DFT results

compound, space group, case, method, result, measured
Al3Pt4Sc2, Cmce, (110) slab, DFT (r2SCAN), γ_surf 1.62 J m-2, -
MgZn2Se3, Cc, temperature: 300, "Boltzmann equation in PET-MAD, on a structure that the potential relaxed and DFT didn't", "orientationally averaged κph at T = 300 K from the BTE with MLIP force constants 12.68 W/(m K); κph at 300 K along the most thermally conductive direction, from the BTE using a machine learning potential (MLP) 13.81 W/(m K); phonon thermal conductivity κph in the direction where it is lowest, from the Boltzmann equation with an ML potential at 300 K 11.18 W/(m K); κL anisotropy (max/min) at 300 K from the phonon BTE with an ML potential 1.24; κL,avg (300 K, isotopically pure, BTE, MLIP) 13.29 W/(m K); average phonon broadening relative to mode frequency at 300 K from the BTE with a machine-learning force field 0.80 %", "MgZn2Se3 (alloy, P63mc): thermal conductivity = 2.287 W/(m K) (295 K, photopyroelectric calorimetry)"
Ru5Sc4Ta, P4/mmm, -, DFT (r2SCAN), net spin moment 0.00 Bohr magnetons per atom, -
CoLiO4P, Cc, -, derived from displacements and Berry phases for the dielectric response (r2SCAN+U), average polar-mode frequency ⟨ω⟩ 294 cm⁻¹, -
Ni5Sc, P6/mmm, -, DFT (r2SCAN), B0 177 GPa, -
YNi2Ga2, P4/nmm, -, "r2SCAN+rVV10, from the Fermi surface", mean plasma frequency 4.68 eV, -
ordered Mg0.8Hg0.2S, Cmc2_1, temperature: 300, Boltzmann equation in r2SCAN, "orientation-averaged phonon thermal conductivity at 300 K from r²SCAN Boltzmann transport calculations 3.62 W/(m K); worst-direction phonon thermal conductivity kph at 300 K (Boltzmann transport, r2SCAN) 2.38 W/(m K); max/min LTC anisotropy at 300 K (DFT-r2SCAN + BTE) 2.18; average frequency-normalised phonon broadening at 300 K at the r2SCAN level 1.6 %; r2SCAN coherence fraction κC/(κP + κC) at 300 K 8.36 %", -
Li6MgAl2, R-3m, -, G0W0 from r2SCAN, inelastic lifetime τ of 2 eV electrons in the G0W0 approximation 6.4 fs; mean free path for inelastic scattering of 2 eV electrons at the G0W0 level 4.8 nm; mean free path for inelastic scattering of 5 eV electrons at the G0W0 level 1.2 nm; inelastic lifetime τ of 2 eV holes in the G0W0 approximation 3.3 fs; inelastic mean free path (IMFP) of 2 eV holes from G₀W₀ 2.3 nm, -
Al2CTi6, P-3m1, -, DFT (r2SCAN), ΔHf -0.47 eV per atom, -
AlSe, R-3m, -, HSE06+D3, mean atomic volume 24.0 A^3/atom, -
gamma-FeNaO2, -, -, "r2SCAN+U with independent particles and r2SCAN+U's gap, at 589 nm", Δn at 589 nm (for hν < direct Eg) 0.032; sub-direct-gap refractive index n(589 nm) 2.01, -
HfTe3, P2_1/m, -, "the bands' velocities (r2SCAN, with PBEsol's spin-orbit correction)", "bare plasma frequency from the r2SCAN functional, after any correction for spin-orbit effects 3.02 eV", -
O9P2Te2, Cc, -, G0W0 with the Bethe-Salpeter equation (from r2SCAN), calculated optical gap E_opt from G_0W_0 plus the Bethe-Salpeter equation 5.29 eV; lowest direct excitonic transition energy from G₀W₀ and the Bethe–Salpeter equation 5.29 eV; calculated electron–hole binding energy counted in the optical gap E_opt 0.82 eV, band gap = 4.3 eV
AlB4Lu, Pbam, -, DFT (r2SCAN), mass per unit volume 6.95 g/cm3; signed distance to the hull of all other phases (positive above) -42 meV atom⁻¹; crystal binding energy relative to isolated atoms 5.99 eV per atom; electronic density of states at the Fermi level N(EF) 0.12 per eV per atom, -
CaCu2O4, I4_1/a, -, hybrid DFT (HSE06), calculated min. direct gap 2.33 eV; mass per unit volume 5.01 g/cm3; signed distance to the hull of all other phases (positive above) 29 meV atom⁻¹, -
LiSe5Sn4, I4/m, -, DFT (r2SCAN), majority-minus-minority spin polarisation of the current 0.00 %; lowest plasma frequency ωp along any direction 2.82 eV; largest principal value of the plasma frequency tensor 4.06 eV; resistivity–mean free path product 28.0 10⁻¹⁶ Ω m²; ρ × λ (best axis) 18.8 10⁻¹⁶ Ω m²; highest ρλ among the transport axes 37.0 10⁻¹⁶ Ω m², -
Cs2In7Sb, P-4m2, -, r2SCAN+rVV10, net spin moment 0.00 Bohr magnetons per atom, -
Be5Te3Se2, I-4m2, -, DFT (r2SCAN), ΔHf -0.62 eV per atom, -
NdBiAl2O6, R3, (01-15) surface, r2SCAN+rVV10, γ_surf 1.67 J m-2, -
CrMoO4, Cmmm, -, DFT (r2SCAN), mass per unit volume 5.65 g/cm3; signed distance to the hull of all other phases (positive above) 17 meV atom⁻¹; crystal binding energy relative to isolated atoms 5.66 eV per atom, -
calcite-type BGaO3, -, -, hybrid DFT (HSE06), valence-band Nv*K* at the HSE06 level 5.0; smallest eigenvalue of the HSE06 hole effective mass tensor 2.04 m_e; HSE06-calculated hole mass mh along the highest-mass direction 3.28 m_e; minimum vertical separation between the two highest valence bands near the VBM (HSE06) 0.01 eV; assured hole Fermi surface complexity factor (HSE06) 2.4; assured valence-band density of states effective mass at the HSE06 level 3.42 m_e, -
Sc3InS6, I41/amd, -, r2SCAN+rVV10, net spin moment 0.00 Bohr magnetons per atom, -
hexagonal Ni2Si, -, -, DFT (r2SCAN), second-largest principal plasma energy ħω_p as a fraction of the largest 1; solar absorptance of a flat surface 43 %; visible light transmittance of a film 10 nm thick 35.6 %; plasmonic figure of merit −ε′/ε″ at 555 nm 0.13; spectral reflectance at 555 nm 48 %; 555 nm reflectivity contrast between light polarizations 1 points, -
CdPt7Sb2, I4/mmm, -, DFT (r2SCAN), G-modulus 54 GPa; tensile modulus 148 GPa, -